Crystal & Symmetry & System & Functional & Remark & Result & experimental value \\
\hline
Ac2ZnPb & No. 225 & - & PET-OMat-S (machine-learned potential) & - & bulk modulus K 36 GPa & - \\
PdBr2 & - & atomically thin sheet & LDA & - & vacuum work function 5.44 eV & - \\
Pb2Al & No. 139 & - & PBE & - & near-Fermi-level density of states (DOS, window half-width ≈ 0.2 eV) 0.595 states/eV per atom & - \\
Pb4S3Se & R-3m & -2.4% uniaxial strain along [0001], other dimensions held & PBE0 & - & theoretical Eg (direct) 1.352 eV & - \\
SnSrZr2O6 & No. 65 & - & WC & - & V/N 13.7 Å³ per atom & - \\
GaAlO3 & No. 8 & -0.8% uniaxial strain along [001] & PBEsol & - & theoretical Eg (direct) 3.262 eV & GaAlO3 (alloy, R-3c): band gap 6.45 eV (film, XPS energy-loss onset) \\
anatase HfO2 & - & - & revPBE & doubtful: it includes the strain energy of another functional's geometry & E − E_fluorite -115.5 meV atom⁻¹ & - \\
Hf & No. 229 & at 2 GPa & r²SCAN & - & near-Fermi-level density of states (DOS, window half-width ≈ 0.2 eV) 1.809 states/eV per atom; average Fermi velocity 4.040 10⁵ m/s; elastic stiffness constant C11 71.57 GPa; elastic stiffness constant C12 129.1 GPa; elastic stiffness constant C44 57.96 GPa & - \\
ScGe2GaSe5 & No. 156 & - & rVV10 & - & ΔHf -0.67 eV/atom & - \\
body-centered cubic Ta & - & - & PBEsol & - & bulk modulus K 211 GPa & bulk modulus 205.7 GPa (isothermal, piston-cylinder compression) \\
Si2GeO6 & No. 5 & - & MACE-MPA-0 (machine-learned potential) & - & V/N 13.6 Å³ per atom & - \\
ZrSiC2 & P63mc & - & TPSS & - & harmonic average of the effective mass of holes over crystal directions 0.741 mₑ & - \\